* CuTiSn (P6₃mc, #186): r2SCAN meta-GGA (remark: without LO-TO splitting) highest optical phonon frequency at Γ 236 cm^-1
* TaW₃Ni₂ (Fmm2, #42): EAM (force field) (remark: without LO-TO splitting) highest optical phonon frequency at Γ 331 cm^-1
* cubic manganese hexafluorozirconate (Fm-3m, #225): DFT (PBEsol) (remark: without LO-TO splitting) highest optical phonon frequency at Γ 628 cm^-1
* Ni₃InSn₂ (P6/mmm, #191), +3% isotropic strain within the (0001) plane: HSE06 hybrid DFT (remark: without LO-TO splitting) highest optical phonon frequency at Γ 246 cm^-1
* BaSi₂ (barium disilicide) (P6/mmm, #191), +1% uniaxial strain parallel to [11-20]: DFT-LDA (remark: without LO-TO splitting) highest optical phonon frequency at Γ 438 cm^-1; vs experiment: BaSi2 (orthorhombic, Pnma): highest zone-centre phonon = 486 cm⁻¹ (film, Raman microscopy)
* RbBeP (P6₃/mmc, #194): r2SCAN meta-GGA (remark: without LO-TO splitting) highest optical phonon frequency at Γ 586 cm^-1
* Ag₂MnSnSe₄ (I-42m, #121): r2SCAN meta-GGA (remark: without LO-TO splitting) highest optical phonon frequency at Γ 223 cm^-1
* HgZn₈ (I4/mmm, #139): GAM (remark: without LO-TO splitting) highest optical phonon frequency at Γ 169 cm^-1
* ZrPt2Se4Te2 (P-3m1): rVV10 (remark: without LO-TO splitting) highest optical phonon frequency at Γ 234 cm^-1
* EuMn₂Sb₂ (P3m1, #156): MACE-MPA-0 (machine-learned potential) (remark: without LO-TO splitting) highest optical phonon frequency at Γ 138 cm^-1
* Nb₁₀CoRh (C2/m, #12), -1.5% isotropic strain within the (100) plane: PET-OMat-S (machine-learned potential) (remark: without LO-TO splitting) highest optical phonon frequency at Γ 244 cm^-1
* Hf₂ZnN (R-3m, #166), -1.2% isotropic strain within the (0001) plane: HSE06 hybrid DFT (remark: without LO-TO splitting) highest optical phonon frequency at Γ 556 cm^-1
* Ga2AlAs3 (P3m1): GFN1-xTB (tight binding) (remark: without LO-TO splitting) highest optical phonon frequency at Γ 344 cm^-1
* Ni₃AgN (Pm-3m, #221), +3% isotropic strain within the (001) plane: DFT (PBEsol) (remark: without LO-TO splitting) highest optical phonon frequency at Γ 647 cm^-1
* Ba₂SrS₃ (P-3m1, #164): DFT (PBEsol) (remark: without LO-TO splitting) highest optical phonon frequency at Γ 246 cm^-1
* TmBi2Se4Br (P4/mmm): DFT (PBEsol) (remark: without LO-TO splitting) highest optical phonon frequency at Γ 175 cm^-1